Calculated properties

TaNi₇As₂ in I4/mmm, #139 by MACE-MPA-0 (machine-learned potential) -> elastic constant C44 74.05 GPa, Poisson's ratio (Hill average) 0.354, longitudinal speed of sound in a polycrystal 5.229 km/s, transverse speed of sound in a polycrystal 2.483 km/s, elastic Debye temperature 351.9 K
WPt₂Ni in I4/mmm, #139 by MACE-MPA-0 (machine-learned potential) -> elastic constant C44 136.1 GPa, Poisson's ratio (Hill average) 0.329, longitudinal speed of sound in a polycrystal 5.010 km/s, transverse speed of sound in a polycrystal 2.528 km/s, elastic Debye temperature 346.5 K
Zr4CuAs in P4/mcc by MACE-MPA-0 (machine-learned potential) -> elastic constant C44 53.35 GPa, Poisson's ratio (Hill average) 0.325, longitudinal speed of sound in a polycrystal 5.014 km/s, transverse speed of sound in a polycrystal 2.556 km/s, elastic Debye temperature 316.0 K
Sc₅SiS₄ in I4/m, #87 by MACE-MPA-0 (machine-learned potential) -> elastic constant C44 46.02 GPa, Poisson's ratio (Hill average) 0.214, longitudinal speed of sound in a polycrystal 7.077 km/s, transverse speed of sound in a polycrystal 4.268 km/s, elastic Debye temperature 534.9 K
CaLa₄N₄ in I4/m, #87 by PET-OMat-S (machine-learned potential) -> elastic constant C44 50.45 GPa, Poisson's ratio (Hill average) 0.262, longitudinal speed of sound in a polycrystal 4.687 km/s, transverse speed of sound in a polycrystal 2.664 km/s, elastic Debye temperature 322.3 K
CrZrCN in R3m, #160 by PET-OMat-S (machine-learned potential) (remark: not the ground state) -> elastic constant C44 135.4 GPa, Poisson's ratio (Hill average) 0.258, longitudinal speed of sound in a polycrystal 7.939 km/s, transverse speed of sound in a polycrystal 4.534 km/s, elastic Debye temperature 679.1 K
Co₂Ag₃Cu in P3m1, #156 by EAM (force field) -> elastic constant C44 34.79 GPa, Poisson's ratio (Hill average) 0.357, longitudinal speed of sound in a polycrystal 4.378 km/s, transverse speed of sound in a polycrystal 2.065 km/s, elastic Debye temperature 284.0 K
ordered LiMg₀.₅Cd₀.₅As in P4̄m2, #115 by PET-MAD-S 1.6 (machine-learned potential) -> elastic constant C44 39.44 GPa, Poisson's ratio (Hill average) 0.206, longitudinal speed of sound in a polycrystal 4.939 km/s, transverse speed of sound in a polycrystal 3.006 km/s, elastic Debye temperature 364.2 K
V₈Pt in I4/mmm, #139 by PET-OMat-S (machine-learned potential) -> elastic constant C44 51.20 GPa, Poisson's ratio (Hill average) 0.366, longitudinal speed of sound in a polycrystal 5.698 km/s, transverse speed of sound in a polycrystal 2.622 km/s, elastic Debye temperature 368.4 K
KInH in R3̄m, #166 by PET-MAD-S 1.6 (machine-learned potential) -> elastic constant C44 9.06 GPa, Poisson's ratio (Hill average) 0.235, longitudinal speed of sound in a polycrystal 3.317 km/s, transverse speed of sound in a polycrystal 1.953 km/s, elastic Debye temperature 217.7 K
Hf₄Ti₄C₅ in R3m, #160 by PBEsol -> elastic constant C44 97.81 GPa, Poisson's ratio (Hill average) 0.232
Co₃Ag₃Cu in R3m, #160 by EAM (force field) -> elastic constant C44 39.67 GPa, Poisson's ratio (Hill average) 0.356, longitudinal speed of sound in a polycrystal 4.636 km/s, transverse speed of sound in a polycrystal 2.189 km/s, elastic Debye temperature 303.9 K
Nb2Ru in I4/mmm by MACE-MPA-0 (machine-learned potential) -> elastic constant C44 57.18 GPa, Poisson's ratio (Hill average) 0.390, longitudinal speed of sound in a polycrystal 5.593 km/s, transverse speed of sound in a polycrystal 2.377 km/s, elastic Debye temperature 313.6 K
NbC in Amm2 by SevenNet-0 (machine-learned potential) -> elastic constant C44 85.78 GPa, Poisson's ratio (Hill average) 0.302, longitudinal speed of sound in a polycrystal 7.332 km/s, transverse speed of sound in a polycrystal 3.904 km/s, elastic Debye temperature 568.9 K [observed: NbC (Fm-3m): Poisson's ratio = 0.22 (experiment of Brown et al. 1966), Debye temperature = 761 K (calorimetric, per gram-atom of alloy, low-temperature heat capacity)]
ordered In₀.₅Al₀.₅As₀.₂₅Sb₀.₇₅ in P3m1, #156 by PBEsol -> elastic constant C44 19.97 GPa, Poisson's ratio (Hill average) 0.293, Vickers hardness (empirical estimate) 3.667 GPa, longitudinal speed of sound in a polycrystal 4.090 km/s, transverse speed of sound in a polycrystal 2.212 km/s, elastic Debye temperature 235.8 K
Ni2CuAl3 in P4/mmm by SevenNet-l3i5 (machine-learned potential) -> elastic constant C44 70.35 GPa, Poisson's ratio (Hill average) 0.371